- NbAl [R3̄m, no. 166]: PBE density 5.728 g/cm³, mean distance to the nearest neighbour 2.892 Å, lattice constant a 2.923 Å, lattice constant c 14.09 Å, mean distance from the Nb site to its 12 nearest neighbours 2.908 Å
- TeO₂ [P4₂/mnm, no. 136]: PBEsol density 6.140 g/cm³, mean distance to the nearest neighbour 2.156 Å, lattice constant a 5.048 Å, lattice constant c 3.388 Å, mean distance from the Te site to its 6 nearest neighbours 2.189 Å [observed: a = 4.799, c = 3.778 Å (diffraction); TeO2 (α (paratellurite), P41212): density = 6 g/cm³ (single crystal)]
- PbZnSe₂ [P6̄m2, no. 187]: PBE+D3(BJ) density 5.805 g/cm³, mean distance to the nearest neighbour 2.583 Å, lattice constant a 4.059 Å, lattice constant c 17.26 Å, mean distance from the Zn site to its 3 nearest neighbours 2.399 Å
- Nb4As3P [P1], P1 order with 44% unlike pairs: r²SCAN density 7.582 g/cm³, mean distance to the nearest neighbour 2.579 Å, lattice constant a 6.328 Å, lattice constant b 6.858 Å, lattice constant c 7.666 Å
- YSc₃Ga₃N₇ [I4mm, no. 107]: PBE density 5.506 g/cm³, mean distance to the nearest neighbour 2.101 Å, lattice constant a 3.239 Å, lattice constant c 30.52 Å, mean distance from the Ga site to its 6 nearest neighbours 2.203 Å
- Sr3Rh2S7 [I4/mmm]: PBEsol density 4.649 g/cm³, mean distance to the nearest neighbour 2.517 Å, lattice constant a 4.473 Å, lattice constant c 24.74 Å, mean distance from the Rh site to its 5 nearest neighbours 2.313 Å
- ZrPtSe₄ [P2₁/m, no. 11]: rev-vdW-DF2 density 7.069 g/cm³, mean distance to the nearest neighbour 2.585 Å, lattice constant a 7.681 Å, lattice constant b 3.748 Å, lattice constant c 9.830 Å, β of the conventional cell 91.63 °
- GaB₅N₄P₂ [Amm2, no. 38]: r2SCAN+D3(BJ) density 2.757 g/cm³, mean distance to the nearest neighbour 1.562 Å, lattice constant a 6.036 Å, lattice constant b 2.787 Å, lattice constant c 17.31 Å, mean distance from the Ga site to its 2 nearest neighbours 1.776 Å
- NiCoAl [F-43m], -2.25% biaxial strain in the (001) plane: PBE density 5.869 g/cm³, mean distance to the nearest neighbour 2.370 Å, shortest distance from Ni to its first shell of neighbours 2.370 Å, longest distance from Ni to its first shell of neighbours 2.370 Å, strain normal to the (001) plane 3.406 %
- rock-salt NbC [Fm3̄m, no. 225]: PBEsol density 7.908 g/cm³, mean distance to the nearest neighbour 2.225 Å, lattice constant a 4.450 Å, mean distance from the Nb site to its 6 nearest neighbours 2.225 Å [observed: density = 7.78 g/cm³ (theoretical density), a = 4.47 Å (face centered cubic)]
- SrCaHfAlO₆ [F4̄3m, no. 216], -1.5% (001) biaxial strain: PBE density 5.898 g/cm³, mean distance to the nearest neighbour 2.068 Å, shortest distance from O to its first shell of neighbours 1.858 Å, longest distance from O to its first shell of neighbours 2.067 Å, strain normal to the (001) plane 1.003 %
- AlBNP [R3m]: PBEsol density 3.003 g/cm³, mean distance to the nearest neighbour 1.765 Å, lattice constant a 3.159 Å, lattice constant c 15.89 Å, mean distance from the P site to its 3 nearest neighbours 1.968 Å
- wurtzite LiBr: PBEsol density 2.943 g/cm³, mean distance to the nearest neighbour 2.514 Å, lattice constant a 4.136 Å, lattice constant c 6.615 Å, shortest distance from Li to another atom 2.514 Å [observed: LiBr (rock-salt, Fm-3m): density = 3.46 g/cm³]
- GeHfO₃ [Pm3̄m, no. 221]: PBE density 7.224 g/cm³, mean distance to the nearest neighbour 2.218 Å, lattice constant a 4.097 Å, mean distance from the Hf site to its 6 nearest neighbours 2.048 Å
- BaSrZr₂O₆ [P4/mmm, no. 123]: PBE density 5.644 g/cm³, mean distance to the nearest neighbour 2.265 Å, lattice constant a 4.200 Å, lattice constant c 8.398 Å, shortest distance from Zr to another atom 2.073 Å
- cubic TiAl₃: r²SCAN density 3.461 g/cm³, mean distance to the nearest neighbour 2.796 Å, lattice constant a 3.954 Å, shortest distance from Al to another atom 2.796 Å [observed: a = 4.001 Å (metastable L1_2, AuCu3 type, made by mechanical alloying); TiAl3 (I4/mmm): density = 3.4 g/cm³]
- ScGaP₂ [R3̄m, no. 166]: PBEsol density 4.187 g/cm³, mean distance to the nearest neighbour 2.575 Å, lattice constant a 3.648 Å, lattice constant c 18.23 Å, mean distance from the P site to its 6 nearest neighbours 2.598 Å
- SrSi [Cmcm, no. 63]: PBEsol density 3.584 g/cm³, mean distance to the nearest neighbour 2.845 Å, lattice constant a 4.753 Å, lattice constant b 11.26 Å, lattice constant c 4.006 Å, mean distance from the Sr site to its 15 nearest neighbours 3.615 Å [observed: density = 3.39 g/cm³ (CrB type (CaSi isotype), single crystal), a = 4.83, b = 11.33, c = 4.04 Å (diffraction, on the paper's own axes)]
- SrPbAsBr [Pmm2]: PBE+D3(BJ) density 4.421 g/cm³, mean distance to the nearest neighbour 2.871 Å, lattice constant a 4.287 Å, lattice constant b 5.113 Å, lattice constant c 7.705 Å, mean distance from the Br site to its 2 nearest neighbours 2.956 Å
- Al₂Cu [P4/mmm, no. 123]: PBE density 3.996 g/cm³, mean distance to the nearest neighbour 2.512 Å, lattice constant a 4.115 Å, lattice constant c 2.883 Å, shortest distance from Cu to another atom 2.512 Å [observed: Al2Cu (θ, I4/mcm): density = 4.36 g/cm³]
- ZnHfF₆ [Fm3̄m, no. 225]: PBE density 4.432 g/cm³, mean distance to the nearest neighbour 2.015 Å, lattice constant a 8.125 Å, mean distance from the Zn site to its 6 nearest neighbours 2.053 Å
- Cs₂RbBiF₆ [Fm3̄m, no. 225], +0.8% (001) biaxial strain: r²SCAN density 4.681 g/cm³, mean distance to the nearest neighbour 2.542 Å, shortest distance from Cs to its first shell of neighbours 3.484 Å, longest distance from Cs to its first shell of neighbours 3.501 Å, strain normal to the (001) plane -0.251 %
- NaZnP [P6₃mc, no. 186]: PBEsol density 3.008 g/cm³, mean distance to the nearest neighbour 2.490 Å, lattice constant a 4.004 Å, lattice constant c 9.492 Å, mean distance from the Zn site to its 3 nearest neighbours 2.317 Å
- Lu₂ScInN₄ [I4̄m2, no. 119]: r²SCAN density 9.169 g/cm³, mean distance to the nearest neighbour 2.304 Å, lattice constant a 4.686 Å, lattice constant c 9.331 Å, mean distance from the Lu site to its 6 nearest neighbours 2.344 Å